With r2SCAN+U, we obtain for Sr3Co2WO9 (space group P1) a ΔHf of -2.39 eV/atom. With r²SCAN, we obtain for LiNiPtGa4 (space group P4/mmm, tetragonal) an average volume per atom of 14.4 Å^3/atom. With r²SCAN, we obtain for CaMg4GeSb2 (space group R-3m, rhombohedral) a mass density of 3.64 g/cm^3, a formation energy with respect to competing phases of 6 meV per atom and a cohesion energy of 2.92 eV/atom. With r²SCAN, we obtain for Na2Cu2Si4O11 (space group P-1, triclinic) a theoretical minimum direct band gap of 2.13 eV. Experiment gives Cu3AsS4 (I-42m) a band gap of 1.2 eV. With HSEsol, we obtain for luzonite Cu3AsS4 a theoretical E_gap of 1.12 eV. Calculations on NaCuFe2Se4 (space group Cm, monoclinic) with r²SCAN yield a mass density of 4.29 g/cm^3 and a cohesion energy of 3.61 eV/atom. In experiments on CsSbF6 (R-3), the volume is 18.62 Å³/atom (diffraction). Calculations on cesium hexafluoroantimonate (space group R-3, rhombohedral) with HSE06 yield an average volume per atom of 19.9 Å^3/atom. Calculations on YBi3O4S2 (space group Cm, monoclinic) with rev-vdW-DF2 yield a ΔHf of -1.62 eV/atom. Calculations on Co6Ga5Ge2 (space group R-3m, rhombohedral) with r²SCAN yield a maximum local magnetic moment of 0.89 μB, a spontaneous magnetization of 0.00 T, a spin polarization ratio at the Fermi energy (absolute value) of 0.0 % and a ferromagnetic stabilization energy relative to the lowest competing magnetic order of -1 meV per magnetic atom. With r²SCAN, we obtain for CaB2C6 (space group Cmmm, orthorhombic) an average volume per atom of 11.5 Å^3/atom. With PBE, we obtain for LaRhC2 (space group P41) a magnetic moment of 0.00 Bohr magnetons per atom. Calculations on La2PtN2 (space group I4/mmm, tetragonal) with r²SCAN yield an average volume per atom of 17.9 Å^3/atom. Calculations on cadmium metaborate (space group Pc, monoclinic) with r²SCAN yield a ΔHf of -2.19 eV/atom. Calculations on NaAgZr2F11 (space group P-1, triclinic) with PBE yield a ΔHf of -3.10 eV/atom. Calculations on CaLa2MnO6 (space group P2_1/c, monoclinic) with PBE yield a mass density of 5.84 g/cm^3, a formation energy with respect to competing phases of -2 meV per atom and a cohesion energy of 6.17 eV/atom. Measurements on Fe2O3 (hematite, R-3c) find a density of 5.26 g/cm³ (specific gravity). With r2SCAN+U, we obtain for iron(III) oxide (space group Cmce, orthorhombic) a mass density of 4.81 g/cm^3 and a formation energy with respect to competing phases of 87 meV per atom. Calculations on Na6NiCl8 (space group Fm-3m, cubic) with r2SCAN+U yield an average volume per atom of 22.8 Å^3/atom. With r2SCAN+U, we obtain for Cs2NaMoF6 (space group Fm-3m) (remark: the magnetic order is undecided) a maximum local magnetic moment of 1.76 μB, a spontaneous magnetization of 0.20 T and a ferromagnetic stabilization energy relative to the lowest competing magnetic order of 0.0 meV per magnetic atom. Calculations on ScMgSi (space group I4/mmm) with r²SCAN yield a ΔHf of -0.53 eV/atom. Calculations on MnScAlO4 (space group R3m, rhombohedral) with r2SCAN+U yield a maximum local magnetic moment of 3.98 μB, a spontaneous magnetization of 0.00 T and a ferromagnetic stabilization energy relative to the lowest competing magnetic order of -112 meV per magnetic atom. With r²SCAN, we obtain for Ni2AlO4 (space group Fd-3m, cubic) a theoretical E_gap of 0.00 eV. Measurements on YP3O9 (P21/m) find a volume of 14.33 Å³/atom (diffraction). With r2SCAN0, we obtain for yttrium metaphosphate (space group Cc, monoclinic) an average volume per atom of 14.7 Å^3/atom. With r2SCAN+D4, we obtain for Bi3Al2Te3I2Br7 (space group Cm, monoclinic) (non-spin-polarized) a ΔHf of -0.81 eV/atom. With HSE06, we obtain for K2TlInTe4 (space group I-4, tetragonal) a theoretical minimum direct band gap of 1.58 eV, a mass density of 4.44 g/cm^3 and a formation energy with respect to competing phases of 46 meV per atom.